Simulation summary

compound  space group  system  method  remark  result  experimental value
BaAu2GaAl  P4/nmm, No. 129  -  MACE-MPA-0 (machine-learned potential)  -  bulk modulus B 58 GPa  -
TlHfS2Cl  P21/m, No. 11  -  DFT-LDA  doubtful  reciprocal of the direction-averaged inverse hole effective mass 1.228 m_0  -
InTe  R-3m, No. 166  -  r2SCAN+D4+SOC  -  volume 36.5 Å³ per atom  InTe (Fm-3m): volume 29.22 Å³/atom (diffraction)
Ga5Al3TeSe7  P3m1, No. 156  Sb(Se) (site 4 of 7), 3.57% Sb  rVV10  doubtful: the moment doesn't fit the electron count, so bands are partly filled on this k-mesh  calculated HOMO-LUMO gap 0.000 eV  -
Ti4MoIr3  I4/mmm, No. 139  V(Ti) (q = 0), 32-atom cell, from the pure elements  GGA-PBEsol  -  E_form 3.16 eV  -
ScAg5O9  P1, No. 1  far pair  GGA-PBEsol  -  energy change ΔE on forming the pair from isolated defects -0.154 eV  -
SrCaAg2As2(11-20)  P-3m1, No. 164  4.5 Å film  HSE  -  VBM depth below vacuum 3.82 eV  -
SrNiGe2  P2/m, No. 10  Ni(i) (q = 0), 32-atom cell  GGA-PBEsol  -  density of states within about 0.4 eV of the Fermi energy 0.445 states/eV per atom  -
Zr3Pd4P4  Immm, No. 71  Pd(Zr) (q = 0) (14-fold site), 33-atom cell, from the pure elements  PET-OMat-S (machine-learned potential)  -  E_form 2.71 eV  -
LuYO4  -  slab model of the (010) surface, about 7 Å thick (on the ordered crystal's own axes)  HSE  -  calculated bandgap energy 4.02 eV  -
ScGeSbTe4  P1, No. 1  V(Te) (q = 0) (next to 2 Ge and 3 Sb), 28-atom cell  GGA-PBEsol  -  calculated largest E_g near the Fermi energy 0.251 eV; calculated HOMO-LUMO gap 0.251 eV  -
SnSi2Ge6C  Cm, No. 8  -  mBEEF  doubtful: it includes the strain energy of another functional's geometry  formation enthalpy 0.26 eV per atom  -
KSrRhH6  F-43m, No. 216  -  PET-OMat-S (machine-learned potential)  -  formation enthalpy -0.50 eV per atom  -
AlAsSiS  P3m1, No. 156  -  HSE06+D3  -  calculated bandgap energy 1.93 eV  -
orthorhombic CaGeO3 perovskite(100)  -  5.3 Å film  r²SCAN  -  avg. NN distance r_NN 1.906 angstrom; slab thickness between the outermost nuclei 4.533 angstrom; closest atom–atom distance 1.746 angstrom  -
ZrNiCuAl  P-6m2  Na substituting for Zr (8-fold site), 1 in 8  r²SCAN  -  unit-cell parameter a 4.136 angstrom; length of lattice vector c 8.070 angstrom; ⟨d⟩ from the doped site to its 8 NNs 2.753 angstrom; change in average atomic volume 0.494 %  -